Computed values

| formula | space group | system | expt. | functional | remark | result |
|---|---|---|---|---|---|---|
| cubic perovskite SrTiO3 | - | -3% biaxial strain in the (111) plane, other dimensions held | unstrained SrTiO3 (cubic perovskite, Pm-3m): highest zone-centre phonon 544 cm⁻¹ (single crystal, 300 K, infrared ellipsometry) | rigid-ion Morse (force field) | without LO-TO splitting | highest Γ-point phonon frequency 783 1/cm |
| tetragonal NbCo2Ru | P4/mmm | - | - | PBEsol | - | C13 199.6 GPa; C33 398.0 GPa; C44 184.0 GPa; Hill-averaged Poisson ratio 0.286; longitudinal sound velocity v_l (polycrystalline) 6.615 km s⁻¹; v_t (polycrystal) 3.622 km s⁻¹ |
| Ruddlesden–Popper Sr3V2O7 | - | - | - | PBEsol | - | density of states within about 0.4 eV of the Fermi energy 0.302 states/eV per atom |
| monoclinic Ir2CoNi5Si8 | Pm | -2% uniaxial strain along [010] | - | PBE | - | volume 12.8 Å3/atom |
| cubic Ga4N | Pm-3m | - | - | PBE | - | density of states within about 0.2 eV of the Fermi energy 0.460 states/eV per atom |
| trigonal InGaNAs | P3m1 | - | - | PET-OMat-S (machine-learned potential) | - | lowest optical phonon frequency at Γ (imaginary shown as negative) 63.99 1/cm |
| trigonal CaSc2Si2O8 | P-3c1 | - | - | MACE-MPA-0 (machine-learned potential) | - | volume 14.9 Å3/atom |
| rhombohedral ScAl3O6 | R3 | +3.6% uniaxial strain along [0001], other dimensions held | - | HSE03 | - | calculated band-gap energy 6.88 eV |
| tetragonal Ba2ZrPbO6 | P4/mmm | -0.5% biaxial strain in the (110) plane | - | vdW-DF-C09 | - | electron effective mass m* 0.28 m0 |
| monoclinic Nb8AsP7 | C2 | - | - | PET-MAD-S 1.6 (machine-learned potential) | - | lowest optical phonon frequency at Γ (imaginary shown as negative) 111.6 1/cm |
| ZrO2 | P42/nmc | -1.2% uniaxial strain along [001] | unstrained ZrO2 (P42/nmc): volume 11.13 Å³/atom (diffraction) | rigid-ion Morse (force field) | doubtful: this method may have relaxed the cell to another structure than the given one | volume 10.9 Å3/atom |
| W3Se5S | - | sheet, +0.5% biaxial strain in its plane | - | revPBE | doubtful | VBM depth below vacuum 5.01 eV |
| cubic CsCdBr3 | - | - | CsCdBr3 (P63/mmc): shear modulus 7.7 GPa (G66, approximate) | LDA | - | modulus of rigidity (Hill average) 15.66 GPa; Young's modulus (Voigt–Reuss–Hill average) 40.71 GPa; C11 64.26 GPa; C12 18.71 GPa; C44 12.14 GPa |
| tetragonal SrCa6Ge | P4/mmm | - | - | SevenNet-0 (machine-learned potential) | - | modulus of rigidity (Hill average) 5.34 GPa; Young's modulus (Voigt–Reuss–Hill average) 14.57 GPa; C11 20.56 GPa; C12 17.19 GPa; C13 14.62 GPa; C33 29.94 GPa |
| rhombohedral MgGeN2 | R3m | - | MgGeN2 (Pna21): band gap 4.28 eV (film, optical transmittance) | PBEsol | - | calculated band-gap energy 0.20 eV |
| rhombohedral InVO3 | R3c | - | - | LAK | - | magnetic moment per atom 0.40 μB per atom |
| rocksalt SrS | Fm-3m | at 4.5 GPa | - | PBE | - | direction-averaged hole mass m_h (harmonic mean) 0.518 m0 |
| HfTaWC3 | C2/c | - | - | PET-MAD-S 1.6 (machine-learned potential) | - | lowest optical phonon frequency at Γ (imaginary shown as negative) -138.5 1/cm |
| rhombohedral MoSTe | R3m | +3.6% biaxial strain in the (0001) plane, other dimensions held | - | rev-vdW-DF2 | - | strain energy 33.93 meV/atom; average in-plane stress (tensile positive) 6.483 GPa |
| MgCdCl4 | - | two-dimensional structure, on the lattice of MgZnCl4 | - | PBE | - | E_vac − E_CBM 3.53 eV |
| beta-pyrochlore RbOs2O6 | - | +1.5% uniaxial strain along [001] | unstrained RbOs2O6 (Fd-3m): volume 14.34 Å³/atom (2 K, diffraction) | PBEsol | - | volume 14.6 Å3/atom |
| W | - | +2% biaxial strain in the (001) plane, other dimensions held | - | PET-OMat-S (machine-learned potential) | - | strain energy 26.15 meV/atom; average in-plane stress (tensile positive) 12.38 GPa |
| α-PbO2-type MgH2 | - | +1% biaxial strain in the (001) plane | - | PBE | - | static relative permittivity 11.0 |
| rhombohedral MnBi2Se2Te2 | R3m | +2% biaxial strain in the (0001) plane | - | r2SCAN+rVV10 | - | calculated band-gap energy 0.61 eV |